Computed values

* CaYPt2 in #123, uniaxially strained by -0.75% along [001]: HSE density of states within about 0.2 eV of the Fermi energy 0.404 states/eV per atom, average band velocity magnitude at EF 6.802 10⁵ m/s, elastic strain energy 0.397 meV atom⁻¹, axial stress under uniaxial loading (tensile positive) -0.448 GPa
* PbGe2Te3 in Cm: r²SCAN lattice parameter along the a axis 7.492 Å, b lattice parameter 13.01 Å, cell length c 4.529 Å, ρ 6.535 g/cm3, mean distance to the closest neighbouring atom 2.852 Å, lattice parameter β (conventional cell) 122.2 degrees
* RbCdBiBr3Cl3 in #1: SOGGA (remark: without LO-TO splitting) maximum zone-center phonon frequency (no LO-TO splitting) 228 cm⁻¹
* AlVO4 in #216, +2% equibiaxial strain in (001), other strain components zero: CHGNet 0.3.0 (machine-learned potential) elastic strain energy 8.769 meV atom⁻¹, direction-averaged in-plane stress σip (positive for tension) 3.146 GPa
* TlAsF6 in #148, -1.5% (11-20) biaxial strain: r²SCAN (remark: without LO-TO splitting) maximum zone-center phonon frequency (no LO-TO splitting) 668 cm⁻¹
* Ba3Sc2Cu2O5Te2 in I4/mmm: HSE theoretical lowest direct band-gap energy E_dir 2.317 eV
* InGaAl2N4 in #12, pressure: 5 GPa: GW (G0W0 from HSE06) theoretical lowest direct band-gap energy E_dir 3.935 eV
* Nb5Cu in #65: r²SCAN density of states within about 0.2 eV of the Fermi energy 1.028 states/eV per atom
* WMo3C4 in #25: r²SCAN lattice parameter along the a axis 2.823 Å, b lattice parameter 5.822 Å, cell length c 5.042 Å, ρ 10.41 g/cm3, mean distance to the closest neighbouring atom 2.190 Å
* Ba2PtAu in #38: optB88-vdW theoretical E_gap 0.00 eV
* BaNbNiAs2 in I-4m2: GGA-PBEsol density of states within about 0.2 eV of the Fermi energy 0.797 states/eV per atom, Hill shear modulus 32.54 GPa, Young's modulus (Voigt–Reuss–Hill average) 85.24 GPa, stiffness matrix element C11 117.2 GPa, stiffness matrix element C12 64.76 GPa, stiffness matrix element C13 54.26 GPa
* CuIr3 in #65: rev-vdW-DF2 volume per atom 13.9 Å³ per atom
* LaTe2 in #12: GGA-PBEsol volume per atom 35.6 Å³ per atom [observed: LaTe2 (P4/nmm): volume 31.74 Å³/atom (diffraction)]
* FrKI2 in #166: vdW-DF2 (remark: without LO-TO splitting) maximum zone-center phonon frequency (no LO-TO splitting) 103 cm⁻¹
* BaSrCd2O2S2 in #156: GGA-PBEsol stiffness matrix element C13 44.94 GPa, stiffness matrix element C33 71.22 GPa, stiffness matrix element C44 25.32 GPa, Poisson's ratio νH in the Hill approximation 0.329, vL (polycrystal) 4.205 km s⁻¹, transverse sound velocity vt of the polycrystalline aggregate 2.121 km s⁻¹
* La2S2Se in #71: PET-OMat-S+D3(BJ) (machine-learned potential) enthalpy of formation -2.15 eV atom⁻¹
* Hf2ZrRu3Fe3Si3 in #44: HSE ρ 10.16 g/cm3, mean distance to the closest neighbouring atom 2.602 Å, lattice parameter along the a axis 4.260 Å, b lattice parameter 12.78 Å, cell length c 6.025 Å, mean nearest-neighbour (NN) distance of zirconium for a coordination number of 8 2.612 Å
* Ca2Mg2Se3S in Amm2: GGA-PBEsol theoretical E_gap 2.35 eV
* Al2O3 in #12: r²SCAN (remark: without LO-TO splitting) maximum zone-center phonon frequency (no LO-TO splitting) 879 cm⁻¹ [observed: Al2O3 (corundum, R-3c): highest zone-centre phonon 751 cm⁻¹ (ceramic, Raman backscattering)]
* MgRh3B in #221: vdW-DF3-opt1 lowest optical phonon frequency at Γ (imaginary shown as negative) 106.3 cm⁻¹
* RbFeSe2 in #15, -0.8% (010) biaxial strain: MACE-MPA-0 (machine-learned potential) volume per atom 28.5 Å³ per atom
* YNi4In in #216: PBEsol+SOC theoretical E_gap 0.00 eV
* CN in #58, uniaxially strained by +0.5% along [010]: optB88-vdW elastic strain energy 0.184 meV atom⁻¹, axial stress under uniaxial loading (tensile positive) 2.216 GPa
* GeHf2SiSb2 in #115: GGA-PBEsol enthalpy of formation -0.57 eV atom⁻¹
* MnAu2Ga in #225, ε = +2.4% along [110], all other strain components zero: r²SCAN density of states within about 0.2 eV of the Fermi energy 0.364 states/eV per atom, average band velocity magnitude at EF 9.352 10⁵ m/s, spin polarisation near the Fermi level -21.38 %, maximum atom-resolved spin moment 4.271 μB, elastic strain energy 4.673 meV atom⁻¹, axial stress under uniaxial loading (tensile positive) 3.503 GPa
* CsNaSe in P4/nmm, on the lattice of RbNaSe: HSE theoretical lowest direct band-gap energy E_dir 3.490 eV
* BaPdZn2Al in #44, pressure: 2 GPa: r²SCAN theoretical E_gap 0.00 eV
* LaGa2Al4 in #65: GGA-PBEsol density of states within about 0.2 eV of the Fermi energy 0.576 states/eV per atom
* Cd2SnSiAs4 in #82: r²SCAN theoretical lowest direct band-gap energy E_dir 0.524 eV
* K2AuAs in #63: WC theoretical E_gap 0.96 eV
* PtSe2 in Pnnm: r²SCAN ρ 9.302 g/cm3, mean distance to the closest neighbouring atom 2.528 Å, lattice parameter along the a axis 5.534 Å, b lattice parameter 5.904 Å, cell length c 3.857 Å, average of the 6 shortest interatomic distances from the Pt site 2.541 Å [observed: PtSe2 (P-3m1): density 9.53 g/cm³]
* GeSi4C5 in #119: r²SCAN volume per atom 10.6 Å³ per atom